{"compound": "Ti3Pt4", "space_group": "I4/mmm", "system": "+1.6% uniaxial strain along [100]", "method": "DFT-HSE06", "calculated electronic band gap [eV]": 0.00}
{"compound": "SrSiO3", "space_group": "Pm-3m", "method": "mBJ", "calculated electronic band gap [eV]": 4.28}
{"compound": "HfS2", "space_group": "R-3m", "system": "-0.5% uniaxial strain along [0001]", "method": "vdW-DF-C09", "volume per atom [A^3/atom]": 21.8}
{"compound": "trigonal zirconium platinum selenide (Zr3PtSe8)", "space_group": "No. 164", "system": "at 6 GPa", "method": "rVV10", "volume per atom [A^3/atom]": 22.4}
{"compound": "tetragonal Sc-Pd-In compound ScPdIn2", "space_group": "No. 123", "method": "DFT-r2SCAN", "c-axis resistivity–mean free path product [10⁻¹⁶ Ω m²]": 12.70}
{"compound": "tetragonal Nb-Mo compound Nb4Mo", "space_group": "No. 87", "system": "-0.5% biaxial strain in the (001) plane", "method": "HSEsol", "DOS within ~0.2 eV of E_F [states/eV per atom]": 0.964}
{"compound": "β-ZnMoO4", "system": "-1.5% uniaxial strain along [001]", "method": "DFT-HSE06", "distance from oxygen to the furthest atom in its first coordination sphere [Å]": 2.182, "mean transverse strain ε_trans [%]": 0.770}
{"compound": "orthorhombic CsAlSeS", "space_group": "No. 40", "method": "MACE-MPA-0 (machine-learned potential)", "volume per atom [A^3/atom]": 37.0}
{"compound": "L12 FePd3", "method": "rev-vdW-DF2", "magnetic moment [μB per atom]": 1.07, "lab value": "saturation moment per atom 1.09 μB (experimental moment per formula unit)"}
{"compound": "hexagonal molybdenum phosphide (Mo2P3)", "space_group": "No. 187", "method": "optPBE-vdW", "frequency of the lowest Γ-point optical mode (negative values denote imaginary frequencies) [cm⁻¹]": 137.9}
{"compound": "MgTiGa2", "space_group": "P4/mmm", "system": "+1.6% uniaxial strain along [001]", "method": "DFT-HSE06", "DOS within ~0.2 eV of E_F [states/eV per atom]": 0.278, "mean carrier speed at the Fermi energy [10⁵ m/s]": 6.916, "strain energy [meV/atom]": 1.834, "σ_uniaxial (tensile > 0) [GPa]": 2.276}
{"compound": "monoclinic cesium lithium magnesium sulfide (CsLiMgS2)", "space_group": "No. 12", "method": "MACE-MPA-0 (machine-learned potential)", "bulk modulus [GPa]": 23}
{"compound": "orthorhombic W-Ir-Pt compound W2IrPt", "space_group": "No. 65", "method": "DFT-r2SCAN", "calculated density [g/cm^3]": 20.81, "nearest-neighbor distance averaged over all atoms [Å]": 2.734, "unit-cell edge length a [Å]": 5.468, "cell length b [Å]": 8.056, "c-axis lattice parameter [Å]": 2.735, "Pt-site bond length averaged over the 12 nearest neighbours [Å]": 2.773}
{"compound": "tetragonal Ti-Au-Ga compound Ti3Au2Ga", "space_group": "No. 123", "system": "on the lattice of Ti3Pt2Ga", "method": "DFT-HSE06", "DOS within ~0.2 eV of E_F [states/eV per atom]": 0.774}
{"compound": "tetragonal Hg2GeSiAs4", "space_group": "No. 82", "system": "-1% uniaxial strain along [001]", "method": "DFT-PBEsol", "strain energy [meV/atom]": 0.365, "σ_uniaxial (tensile > 0) [GPa]": -0.472}
{"compound": "rhombohedral Sc2PC", "space_group": "No. 166", "method": "N12", "heat of formation [eV per atom]": -0.72}